tetragonal ZnSc2GeN4 in I-4 by DFT-r2SCAN → cell volume per atom 12.8 Å³ per atom
monoclinic As2Te3, +1% equibiaxial strain in (001) by HSE06+D3 → cell volume per atom 28.9 Å³ per atom [lab value: unstrained As2Te3 (C2/m): volume = 28.25 Å³/atom (diffraction)]
orthorhombic Fr3CsBr4Cl4 in Amm2 by DFT-HSE06 → cell volume per atom 45.8 Å³ per atom
rhombohedral KAcTe2 in R-3m by PET-MAD-S 1.6 (machine-learned potential) → cell volume per atom 40.8 Å³ per atom
trigonal HfNb2S6 in P-31m by HSE06+D3(BJ) → cell volume per atom 18.7 Å³ per atom
cubic Ni3AgN in Pm-3m, +3% equibiaxial strain in (001) by PET-OMat-S (machine-learned potential) → cell volume per atom 11.5 Å³ per atom
VGe2 in I4/mmm by mBEEF → cell volume per atom 14.2 Å³ per atom
CrB-type ScSi, under uniaxial strain of -2% in the [010] direction by DFT-r2SCAN → cell volume per atom 17.8 Å³ per atom
TiW2C2 in Immm by DFT-PBEsol → cell volume per atom 11.5 Å³ per atom
trigonal WMoSi2C4 in P3m1, under uniaxial strain of -1% in the [0001] direction by PET-OMat-S (machine-learned potential) → cell volume per atom 11.6 Å³ per atom
WAg8 in I4/mmm by SevenNet-l3i5 (machine-learned potential) → cell volume per atom 18.0 Å³ per atom
monoclinic CaCoS2O8 in C2/m by PET-OMat-S (machine-learned potential) → cell volume per atom 12.9 Å³ per atom
orthorhombic Au4CuSi in Cmmm by DFT-r2SCAN → cell volume per atom 15.9 Å³ per atom
orthorhombic Cd5MgS4Se2 in Pmm2 by DFT-r2SCAN → cell volume per atom 26.0 Å³ per atom
orthorhombic La2AlCd in Cmmm by r²SCAN+D4+SOC → cell volume per atom 28.7 Å³ per atom
trigonal Nb6CN2 in P-31m by SevenNet-0 (machine-learned potential) → cell volume per atom 14.0 Å³ per atom